First-principles data

[PET-OMat-S (machine-learned potential)] Al3NiPt4 (I4/mmm): bulk modulus = 198 GPa
[SCAN0] CsYBiH (P3m1): calculated band gap = 3.32 eV
[PBEsol] TiIrGe (P-6m2) (remark: without LO-TO splitting): top optical phonon = 265 cm⁻¹
[HSE06] Mg2Cu2Al (Immm), cell parameters taken from Mg2Pd2Al: density of states within about 0.2 eV of the Fermi level = 0.288 states/eV per atom
[PBEsol] ScZn2Ge (P4/mmm): volume = 15.9 Å³ per atom
[PBEsol] ScZrIn6 (P4/mmm): energy of formation = -0.32 eV per atom
[PBEsol] HfTaNb4N6 (P-6m2) (remark: without LO-TO splitting): top optical phonon = 658 cm⁻¹
[r2SCAN] Mg4Sn3GeSb8 (P1): energy of formation = -0.19 eV per atom
[TM] Cs2SCl4IBr (I4mm): volume = 30.9 Å³ per atom
[MACE-MPA-0 (machine-learned potential)] Ba2SiGeO6 (Fm-3m): volume = 12.0 Å³ per atom
[PBEsol] Ca5MgGe2O2 (Imm2) (remark: doubtful: the cell and its end members may not have kept one structure): energy of mixing from Ca3GeO and Mg3GeO in the Imma structure = 9.033 meV/atom
[PBEsol] CrB-type YGe: density of states within about 0.2 eV of the Fermi level = 0.492 states/eV per atom, mean Fermi velocity = 4.653 10⁵ m/s, Drude plasma energy (mean over directions) = 3.774 eV, resistivity times mean free path, ρλ (mean over directions) = 17.84 10⁻¹⁶ Ω m²
[LDA] rocksalt magnesium selenide, under biaxial strain of +4.5% in the (110) plane, other dimensions fixed: calculated band gap = 1.37 eV [experiment: unstrained MgSe (zinc blende, F-43m): band gap = 4.05 eV (300 K)]
[PBEsol] Co2SbAsS2 (P2_1), ε_[001] = +1%, uniaxial: volume = 15.0 Å³ per atom
[GAM] V2C (R-3m): lowest optical phonon at the zone centre (negative if imaginary) = 233.3 cm⁻¹
[SevenNet-l3i5 (machine-learned potential)] Hg5Se2Te3 (R3m), ε_[1-100] = -0.75%, uniaxial (remark: without LO-TO splitting): top optical phonon = 157 cm⁻¹
[MS-PBEl] Ti3Au (P4/mmm): density of states within about 0.2 eV of the Fermi level = 1.032 states/eV per atom, mean Fermi velocity = 1.985 10⁵ m/s
[WC] ZrMoC (P31m): energy of formation = -0.47 eV per atom
[PET-OMat-S (machine-learned potential)] BeCd4Te5 (I-4): volume = 33.0 Å³ per atom
[r2SCAN+rVV10] cadmium diphosphide (P-3m1): volume = 21.7 Å³ per atom [experiment: CdP2 (Pna21): volume = 23.07 Å³/atom (diffraction)]
[r2SCAN] Au5Sn (C2/m): density of states within about 0.2 eV of the Fermi level = 0.262 states/eV per atom
[r2SCAN] SrPtSn (P4/nmm): density of states within about 0.2 eV of the Fermi level = 0.616 states/eV per atom, Drude plasma energy (mean over directions) = 4.001 eV, Drude plasma energy (in the basal plane) = 4.615 eV, Drude plasma energy (along c) = 2.331 eV, resistivity times mean free path, ρλ (mean over directions) = 16.27 10⁻¹⁶ Ω m², resistivity times mean free path, ρλ (in the basal plane) = 12.34 10⁻¹⁶ Ω m²
[PBEsol] B4N2PAs (P3m1) (remark: without LO-TO splitting): top optical phonon = 1017 cm⁻¹
[LDA] CuSnAs2 (I-42d) (remark: without LO-TO splitting): top optical phonon = 255 cm⁻¹